Calculated properties

formula  symmetry  case  functional  result  experimental value
Cu3Au-type Ir3Nb  -  -  GGA-PBEsol  lattice constant a 3.882 Å; density 19.00 g/cm³; mean distance to the nearest neighbour 2.745 Å  a = 3.89 Å (diffraction), density 18.8 g/cm³ (L12)
wurtzite AlN  P63mc  -  GGA-PBEsol  lattice constant a 3.114 Å; lattice constant c 4.984 Å; density 3.253 g/cm³; mean distance to the nearest neighbour 1.891 Å; shortest distance from Al to its first shell of neighbours 1.891 Å; longest distance from Al to its first shell of neighbours 1.904 Å  a = 3.111, c = 4.978 Å, density 3.26 g/cm³ (hexagonal, theoretical)
rock-salt SrO  Fm-3m  -  GGA-PBEsol  lattice constant a 5.134 Å; density 5.086 g/cm³; mean distance to the nearest neighbour 2.567 Å; mean distance from Sr to its 6 nearest neighbours 2.567 Å  a = 5.156 Å (cubic), density 4.99 g/cm³ (cubic, single crystal, 300 K)
xenotime O4PY  I4_1/amd  -  GGA-PBEsol  lattice constant a 6.883 Å; lattice constant c 6.006 Å; density 4.292 g/cm³; mean distance to the nearest neighbour 1.673 Å; mean distance from P to its 4 nearest neighbours 1.549 Å  a = 6.88, c = 6.03 Å (xenotime), density 4.31 g/cm³
Cu2Al3  P-3m1  +2% biaxial strain in the (0001) plane  GGA-PBEsol  lattice constant a 4.180 Å; lattice constant c 4.946 Å; density 4.617 g/cm³; mean distance to the nearest neighbour 2.456 Å; shortest distance from Al to its first shell of neighbours 2.437 Å; longest distance from Al to its first shell of neighbours 2.975 Å  unstrained Cu2Al3 (τ3, P-3m1): a = 4.106, c = 5.094 Å
B3 AlSb  -  -  GGA-PBEsol  lattice constant a 6.154 Å; density 4.238 g/cm³; mean distance to the nearest neighbour 2.665 Å; mean distance from Sb to its 4 nearest neighbours 2.665 Å  a = 6.136 Å (sphalerite, 298 K), density 4.22 g/cm³ (zincblende)
AlB2-type NbB2  P6/mmm  -  GGA-PBEsol  lattice constant a 3.096 Å; lattice constant c 3.287 Å; density 6.972 g/cm³; mean distance to the nearest neighbour 2.001 Å; mean distance from Nb to its 12 nearest neighbours 2.428 Å  a = 3.11, c = 3.268 Å (powder, 300 K, X-ray diffraction), density 6.97 g/cm³ (hexagonal)
O3-NaCoO2  R-3m  +1% biaxial strain in the (0001) plane  r²SCAN  lattice constant a 2.913 Å; lattice constant c 15.35 Å; density 5.031 g/cm³; mean distance to the nearest neighbour 2.036 Å; shortest distance from O to its first shell of neighbours 1.945 Å; longest distance from O to its first shell of neighbours 1.945 Å  unstrained NaCoO2 (rhombohedral, ABCABC oxygen packing, R-3m): a = 2.88, c = 15.58 Å (powder)